Simulation summary

We ran PBEsol+D3(BJ) on SrCa2Se3 (P-3m1) and found that its calculated electronic band gap is 2.01 eV.

When VPd2Ni (P4/mmm) is calculated with GGA-PBEsol, the calculated electronic band gap is 0.00 eV.

When WAl (P4/mmm) (on the lattice of TiAl) is calculated with rMS-RPBEl, the calculated electronic band gap is 0.00 eV.

We ran HSE on Sn2CGe (P63mc) (-1.2% biaxial strain in the (10-10) plane) and found that its calculated electronic band gap is 0.00 eV.

When cubic Mo<sub>6</sub>RhCu (Pm-3) is calculated with HSE, the calculated electronic band gap is 0.00 eV.

When Li2GeF6 (P-31m) is calculated with r²SCAN, the calculated electronic band gap is 7.39 eV.

When tetragonal FeRh<sub>4</sub>Ge<sub>3</sub> (P4/mmm) (same cell size and shape as FeCo<sub>4</sub>Ge<sub>3</sub>) is calculated with HSEsol, the calculated electronic band gap is 0.00 eV.

We ran HSE on monoclinic Sc<sub>2</sub>InAl<sub>2</sub>N<sub>5</sub> (C2/m) and found that its calculated electronic band gap is 3.02 eV.

We ran r2SCAN+D3(BJ)-ATM on Mg2CdZnS4 (Amm2) and found that its calculated electronic band gap is 2.78 eV.

When RbPBr6 (C2/m) is calculated with HSE, the calculated electronic band gap is 1.57 eV.

We ran evGW@r2SCAN on wolframite-type GaTaO<sub>4</sub> (P2/c) (-1.2% (001) biaxial strain) and found that its calculated electronic band gap is 6.01 eV. Experiment gives unstrained GaTaO4 (P2/c) a band gap of 4.61 eV (powder, diffuse reflectance).

When ZnZr3Ti2 (P4/mmm) is calculated with r2SCAN-L, the calculated electronic band gap is 0.00 eV.

We ran r2SCAN+SOC on monoclinic LiScPt (P2<sub>1</sub>/m) and found that its calculated electronic band gap is 0.00 eV.

We ran HSE on trigonal HfZrNbTe<sub>6</sub> (P3m1) (-0.8% (0001) biaxial strain) and found that its calculated electronic band gap is 0.00 eV.

We ran vdW-DF3-opt1 on trigonal KInSe<sub>2</sub> (P-3m1) and found that its calculated electronic band gap is 1.21 eV. As measured, KInSe2 (C2/c) has a band gap of 2.71 eV (film, UV/visible spectroscopy).

We ran HSE12s on tetragonal LuIn<sub>2</sub>Al (P4/mmm) and found that its calculated electronic band gap is 0.00 eV.